How well do first-principles methods describe Bi2PdO4 (P4/ncc)?

Density. Calculations give 8.77 g/cm³ with DFT-r2SCAN, 8.81 g/cm³ with r2SCANh, 8.68 g/cm³ with DFT-HSE06, 9.03 g/cm³ with DFT-PBEsol and 9.01 g/cm³ with r2SCAN+rVV10. Measurements give 8.7 g/cm³ (CuBi2O4 type), 8.93 g/cm³ (tetragonal, Bi2CuO4 type, X-ray density, X-ray diffraction), 8.9 g/cm³ (tetragonal, Bi2CuO4 type, X-ray density, X-ray diffraction) and 8.937 g/cm³ (tetragonal, Bi2CuO4 type, X-ray density, X-ray diffraction).

Volume. Calculations give 15.84 Å³/atom with r2SCANh, 16.08 Å³/atom with DFT-HSE06, 15.49 Å³/atom with r2SCAN+rVV10, 15.91 Å³/atom with DFT-r2SCAN and 15.46 Å³/atom with DFT-PBEsol. Experiment gives 15.68 Å³/atom (diffraction).